First-principles data

At the r2SCAN meta-GGA level, the Ca-La-Pt compound CaLaPt (P4/mmm) shows a magnetic moment of 0.0 μB/atom.

According to HSE06 hybrid DFT, AlGeSe (R3̄m) has a calculated least direct gap of 1.43 eV.

At the r2SCAN meta-GGA level, the (11̄0) facet of Fe₄Al₃Si (iron aluminum silicide) (P1̄) shows a surface energy of 1.6 J/m2.

According to r2SCAN meta-GGA, DyScTe (dysprosium scandium telluride) (P4/nmm) has a formation energy of -1.0 eV/atom.

According to GGA-PBEsol, an isolated B solute atom in Zr₂Al₃C₄ (zirconium aluminum carbide) (P6₃/mmc) has a heat of solution of B on C's site of 0.23 eV, a heat of solution of B on C's site at saturation of 0.96 eV and a change of volume by one atom of B on C's site of 3.5 Å³.

At the r2SCAN meta-GGA level, Ta₅Ge₃B (P6₃/mcm) shows a density of 13.82 g/cm³, an energy above competing phases of 12 meV/atom, a cohesive energy of 6.86 eV/atom and a states at Fermi level of 0.43 per eV per atom.

According to r2SCAN meta-GGA, NiIr₃Ge₄ (nickel iridium germanide) (Pm) has a formation energy of -0.3 eV/atom.

According to r2SCAN meta-GGA, the Fe-Sn compound Fe₃Sn (Pmmn) has a magnetic moment of 2.0 μB/atom. In experiments on Fe3Sn (P63/mmc), the saturation moment per atom is 1.7 μB (single crystal, 2 K, SQUID magnetometry).

According to r2SCAN meta-GGA, the Dy-Mn-Co compound Dy₃Mn₂Co₇ (R3̄m) has a volume of 15 Å³/atom.

At the r2SCAN meta-GGA level, the (103) surface of LuPt2Si2 (I4/mmm) shows a work function of 4.3 eV.

According to r2SCAN meta-GGA, YPd2Al3 (P6/mmm) has a volume of 17 Å³/atom.

At the HSE06 hybrid DFT level, Ba₂V₂O₇ (barium vanadium oxide) (P1̄) shows a calculated least direct gap of 5.17 eV. When Ba2V2O7 (P-1) is measured, the band gap is 3.09 eV (powder, UV-visible absorption edge).

At the a search for hops corrected in HSE06 (with a learned potential, which alone relaxed some or all structures) level, Dy₃GaO₆ (dysprosium gallium oxide) (Cmc2₁) shows a migration barrier for interstitial Cu along the easiest path, by HSE06 of 0.709 eV.

According to r2SCAN+U, CuCd₂(PO₄)₂ (P1̄) (remark: the magnetic order is undecided) has a largest atomic moment of 0.72 μB, a magnetisation of 0.00 T and a lead of parallel spins over the best other order of 0.0 meV per magnetic atom.

According to RPBE, the (101̄0) facet of CaCu5-type YFe₅ has an adsorption energy of H by RPBE of -0.74 eV, an adsorption energy of N by RPBE of -1.52 eV and an adsorption energy of H less that of N by RPBE of 0.78 eV.

According to r2SCAN+rVV10, Cu₂SnSeS₂ (Imm2) has a shear modulus of 28 GPa and a Young's modulus of 74 GPa.

At the r2SCAN meta-GGA level, the Mn-Ir-Al compound MnIrAl₂ (P4/mmm) shows a density of 9.21 g/cm³, an energy above competing phases of 91 meV/atom, a cohesive energy of 5.04 eV/atom and a states at Fermi level of 0.34 per eV per atom.

According to r2SCAN meta-GGA, CdZn₃Te₄ (cadmium zinc telluride) (I4̄2m) has a density of 5.65 g/cm³, an energy above competing phases of 7 meV/atom and a cohesive energy of 2.38 eV/atom.

According to r2SCAN meta-GGA, the (041) facet of Li-Mg-Ag compound LiMg₂Ag₂ (Cmcm) has a work function of 3.3 eV.

At the r2SCAN+rVV10 level, PbLaCuS₃ (lead lanthanum copper sulfide) (Pnma) shows a density of 6.37 g/cm³, an energy above competing phases of 12 meV/atom and a cohesive energy of 4.81 eV/atom. Experiment gives PbLaCuS3 (orthorhombic) a density of 6.341 g/cm³ (calculated from lattice parameters, X-ray diffraction).

At the r2SCAN with independent particles and HSE06's gap, at long wavelengths level, MgInGaO₄ (magnesium indium gallium oxide) (R3m) (gap: HSE06, wavelength: 589, thickness: 500) shows a long-wave refractive index by independent particles of 1.85 and a long-wave birefringence by independent particles of 0.029.

At the RPBE level, the (211) surface of Ga3Se4 (P-43m) shows a surface energy of 0.0 J/m2.

According to learned potential, on a structure that it relaxed and DFT didn't, the (110) surface of quadruple perovskite YCu3Fe4O12 (Im-3) (slab: large) has an adsorption energy of O by a learned potential, on a structure that it relaxed and DFT didn't of 2.906 eV, an adsorption energy of OOH by a learned potential, on a structure that it relaxed and DFT didn't of 4.22 eV and an adsorption energy of O less that of OOH by a learned potential, on a structure that it relaxed and DFT didn't of -1.31 eV.

According to r2SCAN meta-GGA, the (001) facet of CuAlSnS₄ (copper aluminum tin sulfide) (P4₁22) (remark: may be polar) has a surface energy of 0.6 J/m2.

At the HSE06 hybrid DFT level, Be₃As₂ (beryllium arsenide) (Ia3̄) shows a calculated least direct gap of 1.24 eV.

According to r2SCAN meta-GGA, the Nb-W-Mo compound Nb₂W₃Mo₄ (P3̄m1) has a formation energy of -0.1 eV/atom.

At the r2SCAN meta-GGA level, tetragonal LaVO₄ shows a shear modulus of 35 GPa and a Young's modulus of 95 GPa.

According to a hydrogen-like model (on r2SCAN+rVV10's band mass), the Po_Bi defect in LuBi₂O₄Br (P4/mmm) (remark: a hydrogen-like estimate) has a defect's deepest level by HSE06, from the nearer band edge of 0.01 eV and a dopant donor level below the conduction-band bottom, by HSE06 of 0.01 eV.

According to HSE06 hybrid DFT, Pb₃Mg₂O₈ (lead magnesium oxide) (P6₃mc) has a magnetic moment of 0.0 μB/atom.

At the r2SCAN meta-GGA level, L12 TaCo₃ (Pm3̄m) shows a volume of 12 Å³/atom. Measurements on it find a volume of 12.36 Å³/atom (diffraction).

According to GGA-PBEsol, the (11-3) surface of Ca2ScTaO6 (P21/c) has a surface energy of 1.3 J/m2.

According to r2SCAN+rVV10, LaCu₂Al₄Si (lanthanum copper aluminum silicide) (Pmm2) has a density of 4.74 g/cm³, an energy above competing phases of 114 meV/atom, a cohesive energy of 4.39 eV/atom and a states at Fermi level of 0.21 per eV per atom.